First-principles data

- WMoGeSi$_{3}$ [Amm2, orthorhombic]: HSEsol density of states within about 0.2 eV of the Fermi level 0.055 states/eV per atom
- ZrPtSe$_{2}$Te$_{2}$ [P3m1, trigonal]: optB88-vdW density of states within about 0.2 eV of the Fermi level 0.230 states/eV per atom
- VPdS$_{2}$ [P$\bar{6}$m2, hexagonal]: AM05 density of states within about 0.2 eV of the Fermi level 0.558 states/eV per atom, mean Fermi velocity 3.090 10⁵ m/s
- L12 VIr$_{3}$: HSE06 density of states within about 0.2 eV of the Fermi level 0.349 states/eV per atom, mean Fermi velocity 6.433 10⁵ m/s
- Pt3In [I4/mmm]: PBEsol density of states within about 0.2 eV of the Fermi level 0.679 states/eV per atom
- TaNbCo3Ag [R3m]: PBEsol density of states within about 0.2 eV of the Fermi level 1.206 states/eV per atom
- Fe$_{3}$Ga [Immm, orthorhombic], under uniaxial strain of +2% in the [010] direction, other dimensions fixed: LDA density of states within about 0.2 eV of the Fermi level 1.158 states/eV per atom, mean Fermi velocity 1.946 10⁵ m/s, spin polarisation near the Fermi level -8.38 %, largest spin moment on one atom 1.854 μB, energy relative to the unstrained cell 3.387 meV/atom, uniaxial stress, positive in tension 5.398 GPa; vs lab value: unstrained Fe3Ga (Fm-3m): ordered moment 2.5 μB (for Fe)
- LuAl [Pm$\bar{3}$m, cubic], under uniaxial strain of +0.8% in the [001] direction: SCAN+rVV10 density of states within about 0.2 eV of the Fermi level 0.360 states/eV per atom, mean Fermi velocity 6.757 10⁵ m/s, energy relative to the unstrained cell 0.390 meV/atom, uniaxial stress, positive in tension 0.836 GPa
- Fe$_{5}$NiGa$_{2}$ [I4/mmm, tetragonal]: optB86b-vdW density of states within about 0.2 eV of the Fermi level 0.720 states/eV per atom, spin polarisation near the Fermi level -50.03 %, largest spin moment on one atom 2.389 μB
- Ru$_{2}$TiMoSi$_{4}$ [Pm, monoclinic]: SG4 density of states within about 0.2 eV of the Fermi level 0.664 states/eV per atom
- TaW$_{3}$Mo$_{4}$ [Pmmm, orthorhombic]: r2SCAN+SOC (remark: doubtful) density of states within about 0.2 eV of the Fermi level 0.459 states/eV per atom
- HfTaAl$_{2}$ [Cmmm, orthorhombic], keeping the TiTaAl$_{2}$ lattice: rev-vdW-DF2 density of states within about 0.2 eV of the Fermi level 0.535 states/eV per atom, mean Fermi velocity 5.185 10⁵ m/s